Benchmark for InGaO3 II

### Lattice constant c
| source | value | notes |
|---|---|---|
| MS2 | 12.06 Å | calculated |
| AM05 | 12.07 Å | calculated |
| r2SCAN | 12.05 Å | calculated |
| BEEF-vdW | 12.26 Å | calculated |
| r2SCANh | 12.01 Å | calculated |
| PBEsol | 12.06 Å | calculated |
| optB86b-vdW | 12.14 Å | calculated |
| optB88-vdW | 12.18 Å | calculated |
| HSE06 | 12.04 Å | calculated |
| LDA | 11.95 Å | calculated |
| r2SCAN0 | 11.96 Å | calculated |
| PBE0 | 12.04 Å | calculated |
| LAK | 12.13 Å | calculated |
| PBE | 12.21 Å | calculated |
| lab | 12.039 Å | diffraction |

### Lattice constant a
| source | value | notes |
|---|---|---|
| rVV10 | 3.381 Å | calculated |
| MS2 | 3.326 Å | calculated |
| PBE | 3.365 Å | calculated |
| LAK | 3.355 Å | calculated |
| PBE0 | 3.316 Å | calculated |
| PBEsol | 3.329 Å | calculated |
| RPBE | 3.393 Å | calculated |
| PBE+D3 | 3.346 Å | calculated |
| HSE06 | 3.32 Å | calculated |
| LDA | 3.3 Å | calculated |
| r2SCAN | 3.324 Å | calculated |
| optB88-vdW | 3.354 Å | calculated |
| vdW-DF3-opt2 | 3.342 Å | calculated |
| BEEF-vdW | 3.376 Å | calculated |
| lab | 3.31 Å | database record of J. Inorg. Nucl. Chem. 30 |

### Volume
| source | value | notes |
|---|---|---|
| r2SCAN0 | 11.24 Å³/atom | calculated |
| SCAN+rVV10 | 11.45 Å³/atom | calculated |
| PET-OMat-S (machine-learned potential) | 12.01 Å³/atom | calculated |
| rVV10 | 12.13 Å³/atom | calculated |
| r2SCAN | 11.5 Å³/atom | calculated |
| PBE0 | 11.47 Å³/atom | calculated |
| rev-vdW-DF2 | 11.78 Å³/atom | calculated |
| PBEsol | 11.57 Å³/atom | calculated |
| WC | 11.75 Å³/atom | calculated |
| SevenNet-l3i5 (machine-learned potential) | 11.99 Å³/atom | calculated |
| PET-MAD-S 1.6+D3(BJ) (machine-learned potential) | 11.41 Å³/atom | calculated |
| RPBE | 12.29 Å³/atom | calculated |
| LDA | 11.27 Å³/atom | calculated |
| PET-OMAD-S (machine-learned potential) | 11.58 Å³/atom | calculated |
| lab | 11.42 Å³/atom | diffraction |